DFT results

Compound  Space group  System  Method  Remark  Result  expt.
Au$_{2}$HfCa  P4/mmm  -  PET-OMat-S (machine-learned potential)  -  bulk elastic modulus 73 GPa  -
SrAl3Si  I4mm  -  HISS  without LO-TO splitting  highest phonon wavenumber at q = 0 (without LO–TO splitting) 388 cm-1  -
TiTaCr4  F-43m  -2% biaxial strain in the (110) plane  MACE-MPA-0 (machine-learned potential)  -  mean atomic volume 13.5 A^3/atom  -
Rh$_{3}$NbTi$_{2}$  P4/mmm  -  vdW-DF3-opt1  -  heat of formation -0.66 eV/atom  -
Al$_{2}$BaO$_{4}$  P6$_{3}$22  +1.5% uniaxial strain along [0001]  hybrid DFT (HSE06)  -  average lateral strain -0.318 %  -
AlAg$_{2}$Y  P6$_{3}$/mmc  on the lattice of YPd2Al  DFT (r2SCAN)  -  theoretical electronic band gap 0.00 eV  -
MgS  P4$_{2}$/mnm  -  DFT (r2SCAN)  -  mean atomic volume 23.5 A^3/atom  MgS (Fm-3m): volume = 17.61 Å³/atom (diffraction)
Ag$_{4}$PdCa  F$\bar{4}$3m  -  DFT (r2SCAN)  -  heat of formation -0.19 eV/atom  -
IrLa$_{2}$Ca  R$\bar{3}$m  -  hybrid DFT (HSE06)  -  elastic modulus C$_{13}$ 11.71 GPa; elastic modulus C$_{33}$ 34.33 GPa; elastic modulus C$_{44}$ 6.66 GPa; polycrystalline Poisson's ratio ν (Hill average) 0.304; longitudinal sound velocity v$_{l}$ (polycrystalline) 2.706 km/s; isotropic aggregate V$_{S}$ 1.435 km/s  -
BiNbO4  C2/c  -  DFT (PBEsol)  -  theoretical E$_{g}$^dir 2.629 eV  BiNbO4 (P-1): optical gap = 3.36 eV (at an unstated temperature, by diffuse reflectance, on a polycrystal)
Sr$_{4}$N$_{2}$HI  R$\bar{3}$m  -  hybrid DFT (HSE06)  -  theoretical electronic band gap 2.90 eV  -
HfPtSi  P-62m  -  DFT (r2SCAN)  -  heat of formation -1.12 eV/atom  -